strontianite (CO3Sr) by PBEsol -> volume per atom 12.8 Å3/atom; vs experiment: volume = 12.95 Å³/atom (diffraction)
H2O2Sr [Pnma] by B3LYP -> computed min. direct gap 6.12 eV
beta-MnS [F-43m] by r2SCAN -> TO phonon frequency at Γ 286 cm⁻¹
perovskite KMgF3 [Pm-3m] by PBEsol (remark: without LO-TO splitting) -> highest Γ-point phonon frequency 461 cm⁻¹; vs experiment: highest zone-centre phonon = 456.7 cm⁻¹ (single crystal, infrared reflectivity at room temperature)
zinc-blende CSi by optB88-vdW -> computed min. direct gap 4.68 eV; vs experiment: smallest direct gap = 6.0 eV (3C, 298 K)
fcc Ca by r2SCAN+D4 -> bulk elastic modulus 20 GPa; vs experiment: bulk modulus = 17 GPa (fcc)
GdAlO3 perovskite [Pnma] by revPBE+D3 -> static dielectric constant κ 19.9; vs experiment: static permittivity = 18 (perovskite, ceramic, at microwave frequency)
Li2BeF4 (lithium beryllium fluoride) [R-3] by PBE0 -> volume per atom 10.9 Å3/atom; vs experiment: volume = 10.82 Å³/atom (diffraction)